Simulation summary

(100)-oriented ordered Ge0.5Si0.5O2 surface (Pmn2_1), 8.3 Å film; DFT-r2SCAN; ionisation energy: 7.25 eV
SnHfNb2S8 (tin hafnium niobium sulfide) (P3m1), Nb_{i}^{0}, 48-atom cell; r2SCAN+D3(BJ); density of states N(E) averaged over approximately EF ± 0.4 eV: 0.346 states/eV per atom
NiCu2 (Immm), (010) surface, 7.2 Å film; DFT-PBE; surface energy per unit area: 1.73 J/m2
La2BiAlO6 (lanthanum bismuth aluminum oxide) (R-3); AM05; hole effective mass (harmonic mean over directions): 1.971 mₑ
WMoGeSi3 (Amm2); PET-MAD-S 1.6 (machine-learned potential); ΔEf: -0.26 eV/atom
HfNbN2 (hafnium niobium nitride) (P-3m1), Vac_{Hf}^{0}, 32-atom cell; vdW-DF2; density of states N(E) averaged over approximately EF ± 0.4 eV: 0.299 states/eV per atom
HfWN2 (hafnium tungsten nitride) (P-6); DFT-r2SCAN; ΔEf: -1.20 eV/atom
zabuyelite (lithium carbonate), (001) slab, 8.4 Å film; PBE0@PBE; calculated smallest direct gap: 7.602 eV [experiment: bulk Li2CO3 (C2/c): optical gap 7.5 eV (roughly, between 7.1 and 7.6 eV by the onset's assumed shape, at 295 K, by reflection electron energy loss spectroscopy)]
(111)-oriented gold surface (Fm-3m), 7.1 Å film; PBEsol+D3 (remark: doubtful: it includes the strain energy of another functional's geometry); surface energy per unit area: 2.03 J/m2 [experiment: Au (fcc, Fm-3m): mean surface energy 1.4 J/m²]
Ga3Sn intermetallic (Cm); PET-OMat-S (machine-learned potential); modulus of rigidity (Hill average): 18.39 GPa; E_Hill: 48.20 GPa; Poisson's ratio (Voigt–Reuss–Hill average): 0.311; speed of sound (longitudinal, polycrystalline): 3.370 km s⁻¹; polycrystalline shear wave velocity: 1.766 km s⁻¹; Debye temperature (elastic): 206.6 K
α-GeTe (R3m), (11-20) surface, 8.3 Å film; DFT (LDA); EA: 4.10 eV [experiment: GeTe (R3m): electron affinity 4.2 eV (2e+20 carriers per cm³, from Al-Al2O3-GeTe junction, tunnelling)]
diaspore (AlHO2) (Pnma), (010) slab, 7.1 Å film; MACE-MPA-0 (machine-learned potential); surface energy per unit area: 1.56 J/m2 [experiment: AlHO2 (boehmite, Cmcm): mean surface energy 0.5 J/m² (surface enthalpy)]